Volume: calculated and measured

Li2SrGeS4 (I-42m): measured: 20.73 Å³/atom (293 K, diffraction) | calculated: GGA-PBEsol 20.39 Å³/atom; HSE 21.01 Å³/atom; GGA-PBE 21.38 Å³/atom; PET-MAD-S 1.6 (machine-learned potential) 21.03 Å³/atom; HSE06+D3 19.79 Å³/atom; r²SCAN 21.05 Å³/atom; LDA 19.77 Å³/atom; PBE+D3 21.03 Å³/atom
TlBe2(BO3)F2 (R32): measured: 12.60 Å³/atom (293 K, diffraction) | calculated: GGA-PBE 13.17 Å³/atom; r2SCAN+rVV10 12.07 Å³/atom; r²SCAN 12.43 Å³/atom; PET-MAD-S 1.6 (machine-learned potential) 12.44 Å³/atom
CeCuSi (P63/mmc): measured: 20.44 Å³/atom (diffraction) | calculated: PBEsol+U 19.07 Å³/atom; MACE-MPA-0 (machine-learned potential) 19.87 Å³/atom; GGA-PBE 19.95 Å³/atom; GGA-PBEsol 19.05 Å³/atom; r²SCAN 20.49 Å³/atom; HSE 20.97 Å³/atom
Mg7(HPO4)4(PO4)2 (P-1): measured: 10.16 Å³/atom (296 K, diffraction) | calculated: r²SCAN 10.15 Å³/atom